compound & space group & system & functional & volume [A^3/atom] & measured \\
\hline
MnFe₁₄Co intermetallic & Cmmm & - & PET-OMat-S (machine-learned potential) & 11.4 & - \\
Ta₃Pd₂PtIn₃ intermetallic & P-62m & - & MACE-MPA-0 (machine-learned potential) & 17.7 & - \\
Pb₄SSe₃ & Cmmm & - & hybrid DFT (HSE06) & 28.6 & - \\
pyrite-type RuO₂ & - & - & SCAN+rVV10 & 9.4 & RuO2 (P42/mnm): volume = 10.45 Å³/atom (diffraction) \\
Zr₄InGa intermetallic & C2/m & - & DFT (r2SCAN) & 21.4 & - \\
MnSn₂ intermetallic & I4/mcm & +1.6% uniaxial strain parallel to [001] & SevenNet-l3i5 (machine-learned potential) & 20.0 & unstrained MnSn2 (I4/mcm): volume = 20.13 Å³/atom (diffraction) \\
Sb₂Al₃PAs₄ & Imm2 & - & DFT-PBEsol & 26.0 & - \\
Ca2HgSn & Fm-3m & - & r2SCAN+SOC & 27.8 & - \\
TiMnCo₄Pb₂ intermetallic & P4/nmm & - & DFT-PBEsol & 13.9 & - \\
delta-Ni₂Al₃ & P-3m1 & - & MACE-MPA-0 (machine-learned potential) & 13.9 & - \\
AlB2-type ZrB2 & P6/mmm & - & HSEsol & 10.0 & volume = 10.18 Å³/atom (diffraction) \\
NiAl intermetallic & R-3m & - & DFT-PBEsol & 12.2 & NiAl (Pm-3m): volume = 11.96 Å³/atom (diffraction) \\
indium lead antimonide (InPbSb) & P6₃mc & +3% (0001) biaxial strain & DFT (r2SCAN) & 32.9 & - \\
magnesium nickel telluride (MgNi₂Te₃) & P6₃22 & +1.6% (0001) biaxial strain & DFT-PBEsol & 20.4 & - \\
Pd₇Au₂ intermetallic & P-31m & - & DFT (LDA) & 14.7 & - \\
cesium manganese iron oxide (CsMnFeO₆) & P312 & - & DFT (r2SCAN) & 15.3 & - \\
Fe2Ni & Immm & -1% biaxial strain in the (010) plane & DFT-PBEsol & 11.0 & - \\
sodium niobium sulfide (NaNbS₂) & P-6m2 & -2% (0001) biaxial strain & DFT (r2SCAN) & 17.4 & unstrained NaNbS2 (P63/mmc): volume = 17.81 Å³/atom (diffraction) \\
LiHTe & Pmc2₁ & +1.5% (100) biaxial strain & MACE-MPA-0 (machine-learned potential) & 23.5 & - \\
Li₁₄P₂N₆O₃ & P-3 & +2.4% (0001) biaxial strain & PET-OMat-S (machine-learned potential) & 9.3 & - \\
V₆IrCo intermetallic & I4/mmm & - & DFT-PBEsol & 12.7 & - \\
tetragonal IrTi & - & - & hybrid DFT (HSE06) & 14.7 & volume = 14.74 Å³/atom (diffraction) \\
WPd₁₂ intermetallic & Im-3 & - & PET-OMat-S (machine-learned potential) & 15.9 & - \\
Mg₄Na₂KCsAs₄ & I4mm & - & DFT (r2SCAN) & 27.4 & - \\